Calculated properties

* Ti-Pt compound TiPt$_{2}$ (space group I4/mmm): DFT (PBEsol) (remark: doubtful: the cell is unstable against strain in DFT) elastic constant C11 202.9 GPa, elastic constant C12 283.1 GPa, elastic constant C13 190.4 GPa, elastic constant C33 303.7 GPa, elastic constant C44 88.40 GPa
* HfMg$_{4}$SiO$_{8}$ (space group F$\bar{4}$3m): r2SCAN meta-GGA (remark: without LO-TO splitting) highest zone-center phonon 850 cm-1
* magnesium cadmium phosphide (Mg$_{2}$CdP$_{2}$) (space group P3m1): PET-OMAD-S (machine-learned potential) formation energy -0.45 eV/atom
* BaSrZnF6 (space group Imm2): evGW0@r²SCAN calculated band gap 8.64 eV
* Ca2La4Pb2ON (space group I4/mmm), on the lattice of Ca2La4Sn2ON: PET-OMat-S (machine-learned potential) (remark: without LO-TO splitting) highest zone-center phonon 334 cm-1
* ordered PtS$_{1.5}$Te$_{0.5}$ (space group P3m1): rVV10 lowest optical phonon at the zone centre (negative if imaginary) 34.71 cm⁻¹
* Li2TaBiO6 (space group R3), +0.5% biaxial strain in the (0001) plane: DFT (PBEsol) energy relative to the unstrained cell 0.359 meV/atom, mean in-plane stress, positive in tension 1.039 GPa
* ordered MgSe$_{0.5}$Te$_{0.5}$ (space group I$\bar{4}$2d), -1.2% equibiaxial strain in (001): DFT (PBEsol) calculated band gap 2.32 eV
* IrPt2Ag (space group Pmmm): DFT (PBEsol) transverse speed of sound in a polycrystal 2.133 km/s, elastic Debye temperature 288.7 K
* indium gallium aluminum nitride (InGa$_{4}$AlN$_{6}$) (space group P3m1): DFT-LDA electron effective mass 0.18 m_e
* NbOI$_{2}$ (space group C2/m): MACE-MPA-0+D3(BJ) (machine-learned potential) formation energy -1.56 eV/atom
* palladium lead chloride (PdPbCl$_{6}$) (space group R$\bar{3}$m): r2SCAN meta-GGA lowest optical phonon at the zone centre (negative if imaginary) -45.10 cm⁻¹
* V-Ni-Ir-Pt compound VNiIrPt (space group Pmmm): HSE06 hybrid DFT (remark: doubtful) lowest optical phonon at the zone centre (negative if imaginary) 117.0 cm⁻¹
* Al$_{2}$Ag$_{2}$STe$_{3}$ (space group C2), at 1.5 GPa: r2SCAN meta-GGA (remark: without LO-TO splitting) highest zone-center phonon 413 cm-1
* orthorhombic tridymite (SiO$_{2}$) (space group C222$_{1}$), [001] axis strained by -3%, remaining dimensions unchanged: PBEsol0 calculated smallest direct gap 8.219 eV [expt.: unstrained SiO2 (P42/mnm): optical gap 8.75 eV (single crystal, 290 K, optical absorption threshold)]
* GaAl$_{3}$As$_{2}$BiSb (space group Cm): r2SCAN meta-GGA (remark: without LO-TO splitting) highest zone-center phonon 353 cm-1
* PtSnS$_{3}$Se (space group Cm): HSE06+D3(BJ) lowest optical phonon at the zone centre (negative if imaginary) 94.05 cm⁻¹
* PtZrS$_{3}$Te (space group P3m1): r²SCAN+D3(BJ) lowest optical phonon at the zone centre (negative if imaginary) 28.06 cm⁻¹
* Zr-Ga-Al compound ZrGaAl$_{2}$ (space group I4/mmm), at 15 GPa: rVV10 lowest optical phonon at the zone centre (negative if imaginary) 93.51 cm⁻¹
* Ba$_{2}$TeH$_{2}$ (space group P$\bar{3}$m1), at 8 GPa: vdW-DF3-opt2 calculated smallest direct gap 1.397 eV
* hafnium niobium tantalum nitride (HfNb$_{2}$TaN$_{4}$) (space group P3m1): r²SCAN+SOC density of states within about 0.2 eV of the Fermi level 0.193 states/eV per atom
* cadmium zinc sulfide (CdZn$_{2}$S$_{3}$) (space group P3m1), (11$\bar{2}$0) biaxial strain, ε$_{∥}$ = +2.4%, ε$_{⊥}$ = 0: DFT-LDA hole mass (harmonic mean over directions) 0.389 m_e, energy relative to the unstrained cell 13.69 meV/atom, mean in-plane stress, positive in tension 4.309 GPa
* Ta-Ni-Ga compound TaNi$_{2}$Ga (space group P4/mmm): MS0 (remark: doubtful: it includes the strain energy of another functional's geometry) formation energy -0.32 eV/atom
* ordered Mg$_{0.25}$Zn$_{0.75}$O (space group P$\bar{4}$m2): r2SCAN meta-GGA (remark: without LO-TO splitting) highest zone-center phonon 615 cm-1